First-principles data

When CdAt2 (space group R-3m) is calculated with HSE06+D3, the theoretical energy gap is 2.20 eV.

We ran AM05 on CoCN2 (space group R-3m, no. 166) and found that its theoretical energy gap is 0.00 eV.

When Pb2Zn4S5Se (space group R3m, no. 160) is calculated with r2SCAN+rVV10, the theoretical energy gap is 0.58 eV.

We ran HSE06 on Ba2CaSnTe4 (space group P2/m, no. 10) and found that its theoretical energy gap is 2.12 eV.

We ran RS-DDH on MgCdZnSe3 (space group Imm2, no. 44) and found that its theoretical energy gap is 2.51 eV.

When BeO (space group F-43m, no. 216) (-1% biaxial strain in the (110) plane) is calculated with HSE06, the theoretical energy gap is 8.67 eV. In experiments on unstrained BeO (P63mc), the band gap is 10.4 eV.

We ran HSE06 on HfZr2C3 (space group P3m1, no. 156) (+1.6% biaxial strain in the (0001) plane, other dimensions held) and found that its theoretical energy gap is 0.92 eV.

We ran r²SCAN on GeSi7 (space group Cm) (-0.8% biaxial strain in the (001) plane) and found that its theoretical energy gap is 0.66 eV.

When beta-Mg2V2O7 (-2% biaxial strain in the (010) plane) is calculated with DD-r2SCANH, the theoretical energy gap is 5.42 eV.

We ran GW (G₀W₀@r2SCAN) on orthorhombic BaSi2 (space group Pnma) and found that its theoretical energy gap is 1.43 eV. When it is measured, the band gap is 1.3 eV (orthorhombic BaSi2 type, 300 K, indirect).

When MgRhGa (space group P-62m, no. 189) is calculated with HSE06, the theoretical energy gap is 0.00 eV.

We ran HSE06 on NaAg2AlCl6 (space group R3) and found that its theoretical energy gap is 4.33 eV.

When Li2GeMoN4 (space group I-4, no. 82) (+2% biaxial strain in the (001) plane, other dimensions held) is calculated with GLLB-SC, the theoretical energy gap is 2.95 eV.

When NbVW (space group P-3m1, no. 164) (+3.6% shear strain between [0001] and [1-100]) is calculated with r²SCAN, the theoretical energy gap is 0.00 eV.

When YCoAl2 (space group Cmcm) (+1% uniaxial strain along [100]) is calculated with HSE06, the theoretical energy gap is 0.00 eV.

We ran LDA on PtBiTe (space group Pmn21) (+2.4% uniaxial strain along [001]) and found that its theoretical energy gap is 0.00 eV. As measured, unstrained PtBiTe (pyrite type) has a band gap of 0 eV (a metal, no gap).

When CrSeTe (space group P3m1, no. 156) is calculated with LDA, the theoretical energy gap is 0.00 eV.

When Ra2LaMoO6 (space group Fm-3m, no. 225) (-1% biaxial strain in the (001) plane) is calculated with HSE06, the theoretical energy gap is 0.00 eV.

We ran PBEsol on CrVO4-type GaPO4 (on the lattice of AlPO4) and found that its theoretical energy gap is 3.53 eV. Experimentally, unstrained GaPO4 (P3121) has a band gap of 7.1 eV.

We ran HISS on wolframite-type MgMoO4 and found that its theoretical energy gap is 4.63 eV. Experimentally, MgMoO4 (C2/m) has a band gap of 4.97 eV (single crystal, optical absorption edge).

We ran optB88-vdW on W2SnSe5Te (space group Cm, no. 8) and found that its theoretical energy gap is 0.00 eV.

When ScSnSbTe4 (space group R3m, no. 160) is calculated with optB86b-vdW, the theoretical energy gap is 0.47 eV.

We ran PBEsol on TiNbWAl (space group P4mm, no. 99) (at 5 GPa) and found that its theoretical energy gap is 0.00 eV.

We ran r²SCAN on RuTiAl (space group I4mm, no. 107) (+2.25% shear strain between [110] and [001]) and found that its theoretical energy gap is 0.00 eV.